We ran r²SCAN on the (100) face of scandium indium nitride Sc2InN3 (Pmmn, no. 59) (9.6 Å thick film) and found that its mean distance to the nearest neighbour is 2.129 Å, its distance between the film's outermost nuclei is 8.090 Å and its shortest distance between two atoms is 2.040 Å.
When Pt3Sn (P63/mmc) is calculated with r²SCAN, the volume is 16 Å³/atom. As measured, Pt3Sn (Pm-3m) has a volume of 16.00 Å³/atom (diffraction).
We ran mTASK on ZnMg2SSe2 (Cmc2_1, no. 36) and found that its theoretical widest gap near the Fermi level is 5.053 eV and its theoretical gap between filled and empty levels is 5.053 eV.
When Ge substituting for As in Li3YAs2 (C2/m) (1 in 8) is calculated with WC, the theoretical gap between filled and empty levels is 0.000 eV.